| Formula | Space group | Case | measured | Method | Result |
|---|---|---|---|---|---|
| cotunnite-type SnCl2 | Pnma | +3% biaxial strain in the (100) plane | unstrained SnCl2 (Pnma): band gap = 3.9 eV (300 K, diffuse reflectance) | vdW-DF | calculated bandgap energy 3.14 eV |
| Hf$_{2}$SnSiO$_{8}$ | Cmmm | - | - | r2SCAN | calculated density 7.864 g/cm³; average nearest-neighbour interatomic distance 1.911 Å |
| ZnHg$_{3}$Se$_{4}$ | P$\bar{4}$3m | - | - | PBE | Hill-averaged shear modulus G$_{H}$ 15.99 GPa; Hill Young's modulus E$_{H}$ 42.95 GPa; elastic stiffness c11 57.56 GPa; elastic stiffness c12 39.66 GPa; elastic stiffness c44 23.57 GPa; isotropic Poisson ratio (VRH) 0.343 |
| rock-salt BaO | Fm$\bar{3}$m | - | band gap = 4.0 eV (rocksalt) | GW (G0W0@PBE) | calculated bandgap energy 3.18 eV |
| ScGaSe₂Te | R3m | - | - | r2SCAN+rVV10 | V/N 25.1 Å^3/atom |
| Ta$_{2}$S$_{5}$ | Pmm2 | - | - | PBEsol | near-Fermi-level density of states (DOS, window half-width ≈ 0.4 eV) 0.316 states/eV per atom |
| body-centered cubic Sn | - | at 0.5 GPa | - | GFN1-xTB (tight binding) | elastic stiffness c11 115.4 GPa; elastic stiffness c12 203.3 GPa; elastic stiffness c44 94.73 GPa |
| GeSi$_{2}$ | P$\bar{3}$m1 | - | - | HSE06 | calculated bandgap energy 0.99 eV |
| InPS$_{4}$ | I$\bar{4}$ | -0.75% biaxial strain in the (100) plane | - | r2SCAN | ε$_{s}$ 8.5 |
| InSbSe$_{3}$ | R3m | +1.5% biaxial strain in the (0001) plane | - | PBEsol+D3 | V/N 25.4 Å^3/atom |
| In$_{2}$AlAs$_{3}$ | P3m1 | - | - | PET-MAD-S 1.6 (machine-learned potential) | V/N 26.5 Å^3/atom |
| MnFeAlAs | P21 | -1% uniaxial strain along [100] | - | LAK | magnetization M 1.11 μB/atom |